First-principles data

compound; symmetry; system; method; remark; result; experimental value
orthorhombic V2TiC2; No. 71; -; GAM; -; volume per atom 10.8 Å^3/atom; -
monoclinic ZrHf3B4; No. 8; -; MACE-MPA-0 (machine-learned potential); -; "isotropic aggregate VS 3.395 km s⁻¹; Debye temperature ΘD from the average sound velocity 476.3 K"; -
orthorhombic AlGaIn2Sb4; No. 38; -; HSE06; -; formation energy -0.23 eV/atom; -
trigonal Au2Pd3Mg; No. 164; -; PBEsol; -; bulk modulus 160 GPa; -
rhombohedral NiCoLa2O6; No. 148; -; r2SCAN+rVV10; -; "largest on-site spin moment 1.462 Bohr magnetons; mixing energy relative to LaNiO3 and LaCoO3 in the R-3c structure -11.05 meV atom⁻¹"; -
monoclinic ZrKAsO5; No. 15; -; r2SCAN; -; "lowest ω_opt(Γ) (< 0 if imaginary) 68.05 cm^-1; average high-frequency dielectric constant 3.374; zero-frequency electronic refractive index (directional average) 1.837"; -
rhombohedral InRb2CsI6; No. 146; -; r2SCAN; -; volume per atom 52.5 Å^3/atom; -
cubic AlCoIrZr; No. 216; +1.2% biaxial strain in the (001) plane; vdW-DF-cx; -; volume per atom 15.0 Å^3/atom; -
A15 PtV3; No. 223; +1.5% uniaxial strain along [110]; CHGNet 0.3.0 (machine-learned potential); -; volume per atom 13.9 Å^3/atom; unstrained PtV3 (Pm-3n): volume 13.95 Å³/atom (diffraction)
cubic PdMn7; No. 229; -; PBEsol; -; volume per atom 11.8 Å^3/atom; -
orthorhombic AlGaCu2O4; No. 58; -; PBEsol; doubtful; "mean κ_lat (T = 300 K) 23.93 W/(m·K); average lattice thermal conductivity of the isotopically pure crystal at 300 K 24.29 W/(m·K)"; -
orthorhombic AlVZnO4; No. 74; -; CHGNet 0.3.0 (machine-learned potential); -; volume per atom 10.5 Å^3/atom; -
tetragonal AuCs5I4; No. 139; -; r2SCAN; -; "lowest ω_opt(Γ) (< 0 if imaginary) 11.06 cm^-1; average high-frequency dielectric constant 2.766; zero-frequency electronic refractive index (directional average) 1.663; birefringence Δn (ne − no) -0.003"; -
trigonal ZnCd3Te4; No. 156; -; PBEsol; -; Debye temperature ΘD from the average sound velocity 169.0 K; -
tetragonal BiAgOSe; No. 129; -; MACE-MPA-0+D3(BJ) (machine-learned potential); -; volume per atom 18.7 Å^3/atom; -
monoclinic ZrHf3Y4As4; No. 12; -; r2SCAN; -; density of states within about 0.4 eV of the Fermi energy 0.814 states/eV per atom; -
tetragonal In4N2PAs; No. 82; -; AM05; -; calculated Eg 0.00 eV; -
M'-yttrium tantalate; No. 13; +2% biaxial strain in the (100) plane; PBEsol; -; calculated Eg 4.03 eV; YTaO4 (P2/c): optical gap 5.1 eV (at an unstated temperature, from absorption and luminescence, on a powder)
tetragonal GeSe2 (germanium diselenide); No. 122; +1.5% biaxial strain in the (110) plane; PET-MAD-S 1.6 (machine-learned potential); -; "ΔE vs. the undeformed cell 1.651 meV atom⁻¹; average in-plane stress (tensile positive) 0.622 GPa"; -
hcp Ir; P63/mmc; +1.2% biaxial strain in the (11-20) plane; optB88-vdW; -; "density of states within about 0.2 eV of the Fermi energy 1.292 states/eV per atom; ⟨vF⟩ 5.012 10⁵ m/s; ΔE vs. the undeformed cell 8.019 meV atom⁻¹; average in-plane stress (tensile positive) 6.927 GPa"; -
MgZnO2; Pmmn; +0.75% biaxial strain in the (100) plane; LDA; -; volume per atom 9.3 Å^3/atom; -
monoclinic Ga2Au2SSe3; No. 5; -; r2SCAN; -; bulk modulus 32 GPa; -
tetragonal AgInTe2 (silver indium telluride); No. 121; +1% biaxial strain in the (110) plane; GAM; -; volume per atom 41.0 Å^3/atom; unstrained AgInTe2 (I-42d): volume 33.02 Å³/atom (diffraction)
rhombohedral In5P2As2Sb; No. 160; -; PET-MAD-S 1.6 (machine-learned potential); -; bulk modulus 56 GPa; -
CsScTe2; R3m; -; r2SCAN; without LO-TO splitting; top zone-centre optical mode 235 cm^-1; -
trigonal Mg2SrAs2; No. 164; +3% uniaxial strain along [0001]; PET-OMAD-S (machine-learned potential); -; volume per atom 25.0 Å^3/atom; -
tetragonal CoSi2 (cobalt disilicide); No. 140; -; LDA; -; density of states within about 0.2 eV of the Fermi energy 0.337 states/eV per atom; -
rhombohedral MoNb3S8; No. 160; -1.5% biaxial strain in the (0001) plane; rVV10; -; "density of states within about 0.4 eV of the Fermi energy 0.644 states/eV per atom; ΔE vs. the undeformed cell 6.578 meV atom⁻¹; average in-plane stress (tensile positive) -3.624 GPa"; -
Ag2MgGeTe4; I-42m; on the lattice of K2MgGeTe4; LDA; -; calculated Eg 0.00 eV; -
monoclinic Zr2GeSi2; No. 15; -; PET-OMat-S (machine-learned potential); -; volume per atom 17.6 Å^3/atom; -
hexagonal In2CsRbSe4; No. 187; on the lattice of RbCsSc2Se4; HSE06; -; calculated Eg 2.15 eV; -
orthorhombic In2ScY2; No. 71; -; PBEsol; -; formation energy -0.42 eV/atom; -